DFT results

Compound; Symmetry; System; Functional; Maximum spin magnetic moment on a single atom [μB]; measured
SrMnSb₂; #119; at 8 gigapascals; r²SCAN+rVV10; 3.954; SrMnSb2 (orthorhombic Pnma) at ambient pressure: ordered moment = 4 μB (single crystal, for Mn, 80 K, single-crystal neutron diffraction)
La₂NiSnO₆; #14; (001) biaxial strain, ε∥ = +1.5%, ε⊥ = 0; r²SCANh; 1.717; -